First-principles data

Task: estimate the r²SCAN result for LiCu₂NiS₄ (I4̄2m, #121).
Answer: density 3.75 g/cm³, energy above competing phases 122 meV/atom, cohesive energy 3.69 eV/atom and states at Fermi level 0.54 per eV per atom

Task: estimate the DFT (HSE06) result for ilmenite-type NiMnO3 (R-3) (start: HSE06).
Answer: band gap of the HSE06 run from which G0W0 starts 3.29 eV

Task: estimate the r²SCANh result for CsNaMoO₄ (P3, #143).
Answer: formation energy -2.2 eV per atom

Q: What does r²SCAN+rVV10 give for Li₂CoBr₂Cl₂ (Imma, #74)?
A: The largest atomic moment is 2.58 μB, the magnetisation is 0.00 T and the lead of parallel spins over the best other order is -4 meV per magnetic atom.

Task: estimate the RPBE result for SrCd₂Si₂ (I4/mmm, #139) (compare: mixture).
Answer: volume in RPBE 23.85 Å³ per atom and formation energy in RPBE -0.176 eV per atom

Task: estimate the r²SCAN result for LaPd2Ga (Cmcm).
Answer: shear modulus 26 GPa and Young's modulus 71 GPa

Task: estimate the r²SCAN+rVV10 result for NaAs2F7 (Imm2).
Answer: computed band gap 5.4 eV

Q: What does HSE06 give for strontium dihydroxide (Pnma, #62)?
A: The computed band gap is 6.0 eV.

Q: What does r²SCAN+U give for pyroxene CaMnGe₂O₆?
A: The formation energy is -2.3 eV per atom.

Q: What does r²SCAN+U give for cobaltic fluoride (C2/c, #15)?
A: The density is 4.01 g/cm³.
When CoF3 (phase not stated) is measured, the density is 3.88 g/cm³ (hexagonal crystals).

Task: estimate the r²SCAN+rVV10 result for Rb2FeScO4 (Pc).
Answer: largest atomic moment 3.66 μB, magnetisation 0.00 T and lead of parallel spins over the best other order -4 meV per magnetic atom

Q: What does HSE06 give for PbLuO2F (Pnma)?
A: The computed least direct gap is 3.90 eV.

Task: estimate the r²SCAN result for GdBO3 (P-1).
Answer: volume 12 Å³ per atom
Measurements on GdBO3 (P63/mmc) find a volume of 12.60 Å³/atom (diffraction).

Q: What does PBE give for CaAlB₃ (Pnma, #62)?
A: The net magnetic moment is 0.0 μB per atom.

Q: What does HSE06 give for TlPt₂S₃ (P3̄m1, #164)?
A: The bulk modulus in HSE06 is 30 GPa, the shear modulus in HSE06 is 18 GPa and the Young's modulus in HSE06 is 44 GPa.

Q: What does r²SCAN give for NaLuO₂ (C2/c, #15)?
A: The net magnetic moment is 0.0 μB per atom.

Q: What does r²SCAN give for LaEuO₃ (P3m1, #156)?
A: The computed band gap is 0.5 eV.

Task: estimate the r²SCAN result for AlH3 (Fd-3m).
Answer: volume 11 Å³ per atom
As measured, AlH3 (Pnnm) has a volume of 9.52 Å³/atom (293 K, diffraction).

Task: estimate the r²SCAN+U result for La₂MnTcO₆ (R3̄, #148).
Answer: computed band gap 1.6 eV

Q: What does r²SCAN+rVV10 give for Sn₂Mo₃O₈ (Cm, #8)?
A: The formation energy is -1.9 eV per atom.

Q: What does HSE06 give for FeScO₃ (R3m, #160)?
A: The net magnetic moment is 0.0 μB per atom.

Task: estimate the r²SCAN result for Fe₂NiPd (I4/mmm, #139).
Answer: volume 12 Å³ per atom

Task: estimate the HSE06 result for Zn₃MoN₄ (I4̄2m, #121).
Answer: computed band gap 2.8 eV

Q: What does r²SCAN+U+rVV10 give for Cr₂VO₃(OH)₃ (Pmn2₁, #31)?
A: The formation energy is -2.0 eV per atom.